Computed values

MgTiN₂ (Pnma, orthorhombic) by r2SCAN → highest mode slope 4.4 cm-1/GPa, highest mode Gruneisen parameter 1.00, least Gruneisen parameter of modes from 50 cm-1 -1.3, bulk modulus 174 GPa
zinc-blende BeSe (F4̄3m, cubic) by r2SCAN → highest mode slope 9.0 cm-1/GPa, highest mode Gruneisen parameter 1.45, least Gruneisen parameter of modes from 50 cm-1 1.45, bulk modulus 80 GPa [observed: bulk modulus 92 GPa (zincblende)]
TbPdAs (Pnma, orthorhombic), hole-type charge carriers by r2SCAN + SOC (remark: The undoped crystal's own electrons and holes change the coefficient by 10 μV/K or more up to 10¹⁹ per cm³ at 300 K, up to 10²⁰ at 600 K and up to 10²⁰ at 900 K, and the second set's often at heavier doping and lower temperature too. Those values, of which some even have their sign reversed, hang on the overlap, and on giving electrons and holes the same relaxation time. r2SCAN can close a real gap. In the DFT code and without spin-orbit coupling, HSE06 gives these bands no gap) → Seebeck coefficient at 900 K (doping 1e+18 per cm³) -21 μV/K, Seebeck coefficient at 900 K (doping 1e+19 per cm³) -14 μV/K, Seebeck coefficient at 900 K (doping 1e+20 per cm³) 40 μV/K, Seebeck coefficient at 900 K (doping 1e+21 per cm³) 56 μV/K
CoPdP (P4/nmm, tetragonal) by r2SCAN → mean on site force constant (Co) 246 N/m, mean on site force constant (Pd) 96 N/m, mean on site force constant (P) 218 N/m
Nb₂Co₂AlSb (I4̄2d, tetragonal), temp. 300 K by r2SCAN → lattice thermal conductivity within one 100 nm grain (a) 9.9 W/(m K), lattice thermal conductivity within one 100 nm grain (b) 9.9 W/(m K), lattice thermal conductivity within one 100 nm grain (c) 8.4 W/(m K)
RbCON₄H (P1̄, triclinic) by r2SCAN → electronic permittivity 2.39, ionic permittivity 2.16, refractive index 1.55, birefringence 0.228, reflectance below the gap 0.046, electronic polarisability 8.48 Å³ per formula unit
Mg3V2O8 (Cmce) by r2SCAN → band edge's slope at 300 K (conduction edge at a fixed lattice) -0.33 meV/K, band edge's zero point shift (conduction edge at a fixed lattice) -462 meV, band edge's shift at 300 K (conduction edge at a fixed lattice) -503 meV
AgMnPO₄ (P1̄, triclinic) by r2SCAN+U → calculated band gap 2.17 eV
BeTe (R3̄m, rhombohedral), temp. 600 K by r2SCAN+rVV10 → cubic forces at classical thermal displacements percent of harmonic 26, four phonon percent of heat carrying phonons scattering 17, tunnelling percent of conductivity 1
Sr₃In₂O₆ (I4/mmm, tetragonal), electrons in the conduction band by r2SCAN + SOC → Seebeck coefficient at 600 K (doping 1e+18 per cm³) -460 μV/K, Seebeck coefficient at 600 K (doping 1e+19 per cm³) -266 μV/K, Seebeck coefficient at 600 K (doping 1e+20 per cm³) -107 μV/K
tetragonal KHF₂ by r2SCAN (remark: without LO-TO splitting) → top optical phonon 1368 cm⁻¹ [observed: highest zone-centre phonon 1450 cm⁻¹ (infrared absorption between 90 and 293 K)]
Ba2PO3N (Pnma), holes by HSE06 + SOC → Seebeck coefficient at 900 K (doping 1e+18 per cm³) 766 μV/K, Seebeck coefficient at 900 K (doping 1e+19 per cm³) 568 μV/K, Seebeck coefficient at 900 K (doping 1e+20 per cm³) 370 μV/K, Seebeck coefficient at 900 K (doping 1e+21 per cm³) 179 μV/K
GaSe₂ (P1, triclinic), temp. 300 K by r2SCAN+rVV10 → median speed (heat carriers along the worst direction) 1.2 km/s, median lifetime (heat carriers along the worst direction) 19 ps
MgZnNI (Pnma, orthorhombic), temp. 600 K by r2SCAN → median free path (heat carriers) 4.7 nm, median speed (heat carriers) 2.1 km/s, median lifetime (heat carriers) 3.4 ps
C6H4HgN4S2 (C2/c) by r2SCAN+rVV10 (remark: without LO-TO splitting) → top optical phonon 3181 cm⁻¹
AgZnAlF₆ (P3̄1c, trigonal), temp. 300 K by r2SCAN → lattice thermal conductivity (a) 2.0 W/(m K), lattice thermal conductivity (b) 2.0 W/(m K), lattice thermal conductivity (c) 0.98 W/(m K)